Calculated properties

formula, symmetry, system, method, remark, CBM depth below vacuum [eV], measured
B1 scandium phosphide(110) slab, -, slab thickness = 3.7 Å, PBEsol, -, 4.0, -
Cd₅S₄Se(112̄0) slab, R3m, slab thickness = 4.2 Å, PBE, -, 3.9, -
hexagonal diamond silicon(112̄0) slab, P6₃/mmc, "H-passivated thin film, t = 11.5 Å", PBE0@PBE, -, 2.9, -
ScAlN2, C2/m, "(010) surface, 7.6 Å film", PBEsol, -, 3.2, -
Ge2SbAlSe5, P3m1, "sheet, 1 layer", PBEsol, doubtful, 3.8, -
Pb₃S₂Se(110) slab, I4/mmm, slab thickness = 9.1 Å, PBEsol, -, 3.6, -
NaNCO(112̄0) slab, R3m, slab thickness = 6.9 Å, PBE, -, 1.6, -
InGa₃P₄(112̄0) slab, P3m1, slab thickness = 7.9 Å, PBE, -, 3.8, -
WSSe, Cm, "2D sheet, 1 ML", rev-vdW-DF2, -, 3.8, -
Ba₂PCl(112̄0) slab, R3̄m, slab thickness = 11.4 Å, PBEsol, -, 2.3, -
KInTe₂(101) slab, I4/mcm, slab thickness = 8.5 Å, rSCAN, -, 3.4, -
GaAlB₂N₄(112̄0) slab, P3m1, slab thickness = 5.7 Å, PBEsol, -, 3.1, -
InAlPSb, R3m, "(11-20) surface, 8.4 Å film", PBEsol, -, 3.9, -
InGa₂As₂Sb(112̄0) slab, P3m1, slab thickness = 8.4 Å, PBEsol, -, 4.0, -
RbBa₂PCl₂(112̄0) slab, P6̄m2, slab thickness = 8.9 Å, PBE, -, 1.8, -
alpha-quartz SiO2, P3121, "(0001) surface, 5.5 Å film", HSE06@PBE, -, 4.2, SiO2 (phase not stated): electron affinity 0.9 eV
Ge₂SSe, -, 2D sheet, PBEsol, -, 3.4, -
IrSbTe(100) slab, Pca2₁, slab thickness = 16.0 Å, PBE, -, 4.5, -
CsAlBr₄ (cesium tetrabromoaluminate), Pnma, "(001)-oriented surface, slab thickness = 10.3 Å", HSE06@PBE, -, 2.3, -
In₃As₂Sb(112̄0) slab, P3m1, slab thickness = 8.8 Å, LDA, -, 4.1, -
rhombohedral tungsten disulfide, -, "2D sheet, 1 ML", HSE06@PBE, -, 3.5, -
zinc-blende ZnSe, F-43m, "(110) surface, 6.0 Å film", BLYP+D3(BJ), -, 3.4, "electron affinity 4.12 eV ((110) face, photoemission ionisation energy minus band gap)"
wurtzite zinc telluride(112̄0) slab, P6₃mc, slab thickness = 6.4 Å, HSE06@PBE, -, 3.3, ZnTe (F-43m): electron affinity 3.5 eV (300 K)
r-BN, R3m, "sheet, 4 layers", LDA, doubtful, 1.8, "BN (cubic, F-43m): electron affinity -0.3 eV"